Simulation summary

* Na2MoO4 (Fd-3m): HSE volume 14 Å³/atom [experimental value: volume = 13.50 Å³/atom (298 K, diffraction)]
* Ba5In4Te4S7 (Imm2): revTPSS volume 32 Å³/atom [experimental value: volume = 31.43 Å³/atom (293 K, diffraction)]
* hcp Tm (P63/mmc): r²SCANh volume 31 Å³/atom [experimental value: volume = 30.10 Å³/atom (diffraction)]
* rutile-type NiF2: vdW-DF3-opt2 volume 11 Å³/atom [experimental value: volume = 11.11 Å³/atom (diffraction)]
* NaAlGe (P4/nmm): rev-vdW-DF2 volume 21 Å³/atom [experimental value: volume = 21.46 Å³/atom (diffraction)]
* Cr2N (P-31m): vdW-DF2 volume 11 Å³/atom [experimental value: volume = 9.97 Å³/atom (diffraction)]
* Ir3Ge7-type Mo3Sb7: LDA volume 21 Å³/atom
* OsO4 (C2/c): SCAN volume 16 Å³/atom [experimental value: OsO4 (C2): volume = 16.43 Å³/atom (diffraction)]
* orthorhombic Ba2SiO4: LDA volume 15 Å³/atom [experimental value: volume = 15.84 Å³/atom (diffraction)]
* Cs2SnP2Se6 (P21/c): GGA-PBEsol volume 32 Å³/atom [experimental value: volume = 32.97 Å³/atom (293 K, diffraction)]
* Nb5Ga3 (I4/mcm): revPBE volume 17 Å³/atom [experimental value: volume = 16.78 Å³/atom (diffraction)]
* MnNi (P4/mmm): GGA-PBEsol volume 11 Å³/atom [experimental value: volume = 11.89 Å³/atom (diffraction)]
* cubic KTaO3: r²SCAN+D3 volume 13 Å³/atom [experimental value: volume = 12.69 Å³/atom (298 K, diffraction)]
* K2Si2O5 (Cc): LAK volume 15 Å³/atom [experimental value: volume = 15.15 Å³/atom (150 K, diffraction)]
* strontianite (SrCO3): r²SCAN volume 13 Å³/atom [experimental value: volume = 12.84 Å³/atom (diffraction)]
* YAg2 (I4/mmm): revPBE volume 22 Å³/atom